Q: What does r²SCAN give for P at the O position (3-fold site) in Zr$_3$GeO$_8$ in Fmm2, orthorhombic (1 of 16 replaced)?
A: The calculated largest spacing between adjacent energy levels near the Fermi level is 1.032 eV and the calculated ε(lowest unoccupied) − ε(highest occupied) is 1.032 eV.

Task: estimate the HSE result for S at the O position in normal spinel magnesium aluminate (1 of 32 replaced).
Answer: calculated largest spacing between adjacent energy levels near the Fermi level 5.938 eV and calculated ε(lowest unoccupied) − ε(highest occupied) 5.938 eV

When undoped ScNbO4 (monoclinic wolframite-type, P2/c) is measured, the band gap is 4.8 eV (powder, UV-vis diffuse reflectance).
Q: What does SCAN+rVV10 give for Ge at the Nb position in scandium niobate (ScNbO$_4$) in Pnc2, orthorhombic (1 of 8 replaced)?
A: The calculated largest spacing between adjacent energy levels near the Fermi level is 3.646 eV and the calculated ε(lowest unoccupied) − ε(highest occupied) is 0.000 eV.

Q: What does rVV10 give for In at the Hf position (site 2 of 2) in Hf$_4$ZrS$_{10}$ in P$\bar{3}$m1, trigonal (1 of 12 replaced)?
A: The calculated largest spacing between adjacent energy levels near the Fermi level is 0.649 eV and the calculated ε(lowest unoccupied) − ε(highest occupied) is 0.000 eV.

In experiments on undoped CaMoO4 (I41/a), the band gap is 4.76 eV (single crystal, optical absorption edge).
Q: What does HSE give for W substituting for Mo (site 1 of 2) in CaMoO4 in C2/m (25% W)?
A: The calculated largest spacing between adjacent energy levels near the Fermi level is 5.724 eV and the calculated ε(lowest unoccupied) − ε(highest occupied) is 5.724 eV.

Task: estimate the SCAN+rVV10 result for As at the Se position (site 1 of 5) in Ge$_8$SSe$_7$ in Cm, monoclinic (1 of 14 replaced).
Answer: calculated largest spacing between adjacent energy levels near the Fermi level 0.840 eV and calculated ε(lowest unoccupied) − ε(highest occupied) 0.000 eV

Q: What does GW (G₀W₀@r²SCAN) give for In$_3$Ga$_3$PAs$_5$ in Cm, monoclinic?
A: The calculated largest spacing between adjacent energy levels near the Fermi level is 0.740 eV and the calculated ε(lowest unoccupied) − ε(highest occupied) is 0.740 eV.

Task: estimate the HSEsol+SOC result for Sb12P2Se14Te7 in R3 (far pair).
Answer: calculated largest spacing between adjacent energy levels near the Fermi level 0.445 eV and calculated ε(lowest unoccupied) − ε(highest occupied) 0.445 eV

Experimentally, undoped SnS2 (hexagonal, P-3m1) has a band gap of 2.3 eV.
Q: What does HSE give for Pd at the Sn position in 2H-tin disulfide (1 of 9 replaced)?
A: The calculated largest spacing between adjacent energy levels near the Fermi level is 2.010 eV and the calculated ε(lowest unoccupied) − ε(highest occupied) is 2.010 eV.

Task: estimate the GGA-PBEsol result for Se at the As position (site 4 of 4) in Ga$_2$Al$_2$PAs$_3$ in Cm, monoclinic (1 of 12 replaced).
Answer: calculated largest spacing between adjacent energy levels near the Fermi level 1.169 eV and calculated ε(lowest unoccupied) − ε(highest occupied) 0.000 eV

Measurements on undoped LaTaN2O (perovskite) find an optical gap of 2.0 eV (powder, 298 K, diffuse reflectance onset).
Q: What does HSE12s give for P at the N position (6-fold site) in LaTaN$_2$O in Pmc2$_1$, orthorhombic (1 of 16 replaced)?
A: The calculated largest spacing between adjacent energy levels near the Fermi level is 1.799 eV and the calculated ε(lowest unoccupied) − ε(highest occupied) is 1.799 eV.

Task: estimate the HSE result for Nb at the Sn position in BeSnPAs in I2$_1$2$_1$2$_1$, orthorhombic (1 of 8 replaced).
Answer: calculated largest spacing between adjacent energy levels near the Fermi level 0.718 eV, calculated ε(lowest unoccupied) − ε(highest occupied) 0.718 eV, total spin magnetic moment of the cell 1 Bohr magnetons and largest on-site spin moment 0.644 Bohr magnetons

Task: estimate the HSE result for W at the Cu position in delafossite LaCuO$_2$ (1 of 8 replaced) (remark: doubtful: the run may have ended in a false, metastable or unconverged electronic or spin state).
Answer: calculated largest spacing between adjacent energy levels near the Fermi level 0.948 eV and calculated ε(lowest unoccupied) − ε(highest occupied) 0.000 eV

Task: estimate the r²SCAN0 result for As at the P position (next to 4 Al) in GaAl$_5$N$_4$P$_2$ in P3m1, trigonal (1 of 8 replaced).
Answer: calculated largest spacing between adjacent energy levels near the Fermi level 0.735 eV and calculated ε(lowest unoccupied) − ε(highest occupied) 0.735 eV

Q: What does AM05 give for Ga at the Ge position in pyrite-type GeN$_2$ (1 of 8 replaced)?
A: The calculated largest spacing between adjacent energy levels near the Fermi level is 1.972 eV and the calculated ε(lowest unoccupied) − ε(highest occupied) is 0.000 eV.

Task: estimate the HSE result for As substituting for Si in YSiO in R-3m (1 in 14).
Answer: calculated largest spacing between adjacent energy levels near the Fermi level 1.192 eV and calculated ε(lowest unoccupied) − ε(highest occupied) 0.000 eV